We ran HSE06 hybrid DFT on Zn2Sn2Sb3P (space group #5) and found that its calculated least direct gap is 0.64 eV and its calculated band gap with spin-orbit coupling is 0.48 eV.
We ran HSE06+D3 on ordered Cd0.5Zn0.5S (space group #33) and found that its calculated least direct gap is 2.79 eV, its density is 4.63 g/cm³ and its energy above competing phases is 4 meV/atom.
When Tl4BaSe7 (space group #127) is calculated with HSE06 hybrid DFT, the calculated least direct gap is 1.20 eV and the calculated band gap with spin-orbit coupling is 1.11 eV.
We ran HSE06 hybrid DFT on (BF3)(CF4)2(SeF4) (space group #1) and found that its calculated least direct gap is 6.73 eV.
As measured, MoO3 (orthorhombic alpha-MoO3, Pnma) has a smallest direct gap of 3.2 eV (nanostructure, diffuse reflectance spectroscopy). We ran HSE06 hybrid DFT on molybdic oxide (MoO3) (space group #4) and found that its calculated least direct gap is 2.82 eV.
We ran HSE06 hybrid DFT on scheelite-type yttrium chromate(V) and found that its calculated least direct gap is 1.91 eV.
When TlPb6NiSbSi6O21 (space group #148) is calculated with HSE06 hybrid DFT, the calculated least direct gap is 3.63 eV.
When C10H17 (space group #2) is calculated with HSE06+D3, the calculated least direct gap is 3.85 eV, the density is 1.08 g/cm³ and the energy above competing phases is 75 meV/atom.
When ordered In0.5Al0.5Sb (space group #122) is calculated with HSE06 hybrid DFT, the calculated least direct gap is 1.33 eV and the calculated band gap with spin-orbit coupling is 1.10 eV.
We ran HSE06 hybrid DFT on MgIn2SnO6 (space group R3) and found that its calculated least direct gap is 3.68 eV, its density is 6.52 g/cm³ and its energy above competing phases is 29 meV/atom.
We ran HSE06 hybrid DFT on Ba2Te7O16 (space group #8) and found that its calculated least direct gap is 4.20 eV and its calculated band gap with spin-orbit coupling is 4.08 eV.
When LiCaTiTaO6 (space group #86) is calculated with HSE06 hybrid DFT, the calculated least direct gap is 4.03 eV and the calculated band gap with spin-orbit coupling is 4.01 eV.
We ran HSE06 hybrid DFT on MgTe9 (space group C2) and found that its calculated least direct gap is 0.95 eV.
When ZnTiN2 (space group P3m1) is calculated with r2SCANh, the calculated least direct gap is 2.32 eV, the density is 5.57 g/cm³ and the energy above competing phases is 45 meV/atom.
When Si2CS2 (space group #119) is calculated with HSE06 hybrid DFT, the calculated least direct gap is 2.04 eV.
We ran HSE06 hybrid DFT on Al6(C3H8N6)F20·2H2O (space group P1) and found that its calculated least direct gap is 5.86 eV.
We ran HSE06 hybrid DFT on LaWB4 (space group #55) and found that its calculated least direct gap is 0.22 eV.
When ordered MoTe1.5Se0.5 (space group #194) is calculated with HSE06 hybrid DFT, the calculated least direct gap is 1.27 eV.
We ran r2SCAN0 on Y2ZrO5 (space group #63) and found that its calculated least direct gap is 6.92 eV and its density is 4.69 g/cm³.
We ran HSE06 hybrid DFT on HfZr2TiO8 (space group P21) and found that its calculated least direct gap is 4.09 eV.
We ran HSE06 hybrid DFT on In3Ga9O17 (space group #194) and found that its calculated least direct gap is 2.95 eV and its calculated band gap with spin-orbit coupling is 2.47 eV.
In the lab, In2Se3 (R-3m) shows a smallest direct gap of 1.16 eV (β, in the basal plane, 300 K, optical absorption). When beta-diindium triselenide (space group #166) is calculated with r2SCAN+rVV10, the calculated least direct gap is 0.69 eV.
When CsLuGeO4 (space group #33) is calculated with r2SCANh, the calculated least direct gap is 5.08 eV, the density is 5.11 g/cm³ and the energy above competing phases is 73 meV/atom.
We ran HSE06 hybrid DFT on MgBeSe2 (space group #33) and found that its calculated least direct gap is 4.16 eV.